Simulation summary

magnesium copper oxide (Mg₃CuO₄) (Pm3̄m), neutral V(O) (next to 6 Mg), calculated in a cell of 32 atoms | PBEsol | D(E) averaged from about 0.4 eV below to about 0.4 eV above E_F 0.261 states/eV per atom
MoSn3O8 (Cmmm) | PBEsol | D(E) averaged from about 0.4 eV below to about 0.4 eV above E_F 0.259 states/eV per atom | spin polarization ratio near the Fermi energy 33.70 % | Voigt–Reuss–Hill shear modulus 87.21 GPa | Young's modulus E in the Hill approximation 226.6 GPa | largest single-site spin moment (m_max) 0.681 μB
AuAl intermetallic (P2₁/m), (010) slab, 8.7 Å thick layer | LDA | D(E) averaged from about 0.4 eV below to about 0.4 eV above E_F 0.329 states/eV per atom
3R-WS2 (R3m), sheet, 3 layers | PBE+D3(BJ) (remark: doubtful) | valence band maximum below the vacuum level 5.16 eV; vs observed: WS2 (R3m): ionisation energy 5.74 eV (film, 1 layer)
chromium molybdenum nitride (CrMoN₂) (P6₃/mmc), Sn(Mo), 1 out of 8 | PBE (remark: doubtful) | substitution energy 4.48 eV
V2AlC MAX phase (P63/mmc) | PBE | D(E) averaged from about 0.2 eV below to about 0.2 eV above E_F 0.580 states/eV per atom
zirconium trichloride (P6₃/mcm), neutral V(Cl), 24-atom cell, Zr-rich growth conditions | MACE-MPA-0 (machine-learned potential) (remark: doubtful: it includes the strain energy of another functional's geometry) | formation energy E_f 1.26 eV
rubidium potassium gold oxide (Rb₂KAuO) (P4/mmm) | PBE | calculated VBM–CBM gap 0.19 eV
(010)-oriented ordered Mg₀.₅Zn₀.₅O surface (C2/m), 7.6 Å thick layer | HSE06@PBE | calculated smallest direct gap 2.503 eV; vs observed: Mg0.5Zn0.5O (alloy, P63mc): band gap 4.5 eV (film)
W2Re (Fmmm), (001) surface, 13.3 Å film | PBEsol | D(E) averaged from about 0.2 eV below to about 0.2 eV above E_F 0.936 states/eV per atom
ordered Si₀.₂₅Ge₀.₇₅O₂ (P3m1) | r2SCAN+D3(BJ) | mean atomic volume 19.6 Å^3/atom
potassium manganese sulfide (KMnS₂) (C2/c), (001) slab, 9.7 Å thick layer | SevenNet-0 (machine-learned potential) | E_surf 0.43 J/m²
RhNiAl₂ intermetallic (P4/mmm), (110) slab, 6.2 Å thick layer | optB88-vdW (remark: doubtful: it includes the strain energy of another functional's geometry) | E_surf 1.78 J/m²
GeSSe (P3m1), 2D slab, 3 ML | HSE06 (remark: doubtful: the step to a band edge, which was taken from another method's bands, may not hold here) | electron affinity 5.98 eV
rock-salt sodium bromide (Fm3̄m) | GW (G0W0@PBE) | calculated VBM–CBM gap 6.74 eV; vs observed: band gap 7.5 eV (NaCl structure, approximate value)
ZnN₂O₆ (Pa3̄) | revPBE | calculated largest energy gap near the Fermi level 3.470 eV | calculated energy gap between occupied and unoccupied states 3.470 eV
RhAl₃ intermetallic (P4/mmm), (110) slab, 4.0 Å thick layer | r2SCAN (remark: doubtful: it includes the strain energy of another functional's geometry) | E_surf 1.60 J/m²
Pb4SnTe2S3 (C2/m) | MACE-MPA-0 (machine-learned potential) | mean atomic volume 30.0 Å^3/atom
(001)-oriented palladium monosilicide surface (Pmmn), 10.0 Å thick layer | WC | D(E) averaged from about 0.2 eV below to about 0.2 eV above E_F 0.216 states/eV per atom
(100)-oriented Al₃P₂As surface (Pmn2₁), 3.9 Å thick layer | RPBE (remark: doubtful: it includes the strain energy of another functional's geometry) | E_surf 0.55 J/m²
hafnium titanium nickel silicide (HfTi₂NiSi₄) (Pm) | vdW-DF-cx (remark: doubtful: it includes the strain energy of another functional's geometry) | ΔE_f -0.56 eV/atom
ordered Sn₀.₁₂₅Si₀.₃₇₅Ge₀.₅ (P4̄3m) | revPBE (remark: doubtful: it includes the strain energy of another functional's geometry) | ΔE_mix vs. F4̄3m SiGe and F4̄3m SnGe 40.22 meV/atom
lithium iron nickel oxide (Li₂FeNiO₄) (I4̄m2) | PBE (remark: doubtful) | D(E) averaged from about 0.4 eV below to about 0.4 eV above E_F 0.548 states/eV per atom | spin polarization ratio near the Fermi energy -44.64 %
TaNbC2 (P4/mmm), (110) surface, 6.7 Å film | PBEsol | work function φ 3.57 eV